formula  space group  system  method  remark  result  observed
AgCdSb3  No. 107  nanosheet, 1 layer  r2SCAN+SOC  doubtful: it includes the strain energy of another functional's geometry  formation energy 0.22 eV/atom  -
graphite (carbon)  No. 194  nanosheet, 2 layers  vdW-DF-cx  -  E_vac − EF 4.39 eV  C (P63/mmc): work function 4.8 eV (film, 7 layers, Kelvin probe force microscopy in ultra-high vacuum)
AlAs2Ga2P  No. 119  As_{P} (q = 0) center, 30-atom cell, from the pure elements  rSCAN  doubtful: it includes the strain energy of another functional's geometry  E_f 0.11 eV  -
Si6C5Ge  R3  neutral Si vacancy (site 1 of 4), 24-atom cell  PBE+D3  doubtful: the moment doesn't fit the electron count, so bands are partly filled on this k-mesh  total spin magnetic moment of the cell 1.509 Bohr magnetons; largest local spin magnetic moment μ_spin 0.366 Bohr magnetons  -
ordered HfS0.75Se1.25  No. 8  nanosheet, 1 layer  HSE06@PBE  -  E_vac − E_CBM 4.66 eV  -
ordered Hf0.5Ti0.5Si2  No. 22  -  MACE-MPA-0 (machine-learned potential)  without LO-TO splitting  ω_max(Γ) 334 cm-1  -
GST124  No. 160  nanosheet, 1 layer  HSE06  -  calculated energy gap 0.65 eV  -
(0 1 0) FeB-type NiY surface  -  6.1 Å film  PBEsol  -  surface energy per unit area 1.43 J/m²  -
chalcopyrite CuInS2  I-42d  (110) surface, 5.8 Å film  PBEsol  -  E_vac − E_CBM 4.34 eV  CuInS2 (chalcopyrite, I-42d): electron affinity 4.04 eV
AlGaInO6Sc  No. 146  Al_{In} (q = 0) center, 40-atom cell, from the pure elements  r2SCAN+rVV10  -  E_f -3.10 eV  -
Ti2GeSi3  P2/c  (001) surface, 4.3 Å film  PBEsol  -  surface energy per unit area 1.92 J/m²  -
KGaF4  I-4m2  (100) surface, 11.2 Å film  HSE06  doubtful: the result may owe much to the strain of another method's geometry  calculated minimum direct band gap 7.276 eV  -